DFT results

HSE06@PBE predicts that the (100) surface plane of GaAl₂Sb₂As (Imm2) (film 4.3 angstroms in thickness) has a theoretical smallest direct gap of 2.287 eV.
LDA predicts that the (100) surface plane of GeSc₂Se₂Te₂ (Imm2) (film 5.6 angstroms in thickness) has a theoretical smallest direct gap of 1.057 eV.
PBEsol predicts that a sheet of WMoS2Te2 (Cm) (1 layer) has a theoretical smallest direct gap of 1.501 eV.
HSE06@PBE gives the (11-20) surface of CuPt-ordered GaAlAs2 (R3m) (8.1 Å film) a theoretical smallest direct gap of 2.008 eV.
PBEsol gives the (11-20) surface plane of PbSnSSe (R3m) (film 4.2 angstroms in thickness) a theoretical smallest direct gap of 1.466 eV.
HSE03 gives a thin film exposing the (110) face of ordered Zn₀.₅Cd₀.₅O (≈9-Å-thick layer, film plane {100} in the underlying cubic frame, outermost Cd exchanged for Ca) a theoretical smallest direct gap of 2.435 eV.
PBE gives ZrGeO4 (I41/a) a theoretical smallest direct gap of 4.085 eV.
PBEsol predicts that the (001) surface of α-cristobalite SiO2 (P41212) (8.8 Å film) has a theoretical smallest direct gap of 3.704 eV. Experiment gives bulk SiO2 (P42/mnm) an optical gap of 8.75 eV (single crystal, 290 K, optical absorption threshold).
HSEsol gives the (11-20) surface plane of ordered Mg₀.₇₅Zn₀.₂₅O (R-3m) (film 7.5 angstroms in thickness) a theoretical smallest direct gap of 2.810 eV.
HSE06@PBE gives the (0001) surface plane of ordered Si₀.₅Sn₀.₅ (R-3m) (film thickness: 6.9 Å, termination: H) a theoretical smallest direct gap of 1.361 eV.
HSE06@PBE gives bulk Janus 3R-MoSSe a theoretical smallest direct gap of 2.140 eV.
HSE06@PBE predicts that the (11-20) surface plane of NaYAsBr (R3m) (film 16.5 angstroms in thickness) has a theoretical smallest direct gap of 2.375 eV.
HSE06@PBE predicts that SnGeSiN₄ (P2₁/m) has a theoretical smallest direct gap of 3.343 eV.
HSE06 predicts that GeBiSbTe₄ (R3m) has a theoretical smallest direct gap of 0.820 eV. When GeBiSbTe4 (trigonal, R-3m) is measured, the band gap is 0.2 eV.
HSE06@PBE predicts that a 2D form of ZrS₂ (P-3m1) (5 monolayers) has a theoretical smallest direct gap of 2.669 eV.
HSE06@PBE predicts that Sr₄As₂O (I4/mmm) has a theoretical smallest direct gap of 2.044 eV.